We ran DFT-PBEsol on K2CaRhSi (space group P4/nmm) (compare: mixture) and found that its V_PBEsol is 37.22 Å3/atom and its PBEsol formation energy is -0.468 eV/atom.

We ran DFT-PBEsol on beta-Ni₃Sb (compare: mixture) and found that its V_PBEsol is 12.48 Å3/atom and its PBEsol formation energy is -0.131 eV/atom. In experiments on Ni3Sb (Pmmn), the volume is 13.02 Å³/atom (diffraction). In experiments on Ni3Sb (δ, Pmmn), the formation enthalpy is -75.3 kJ/mol.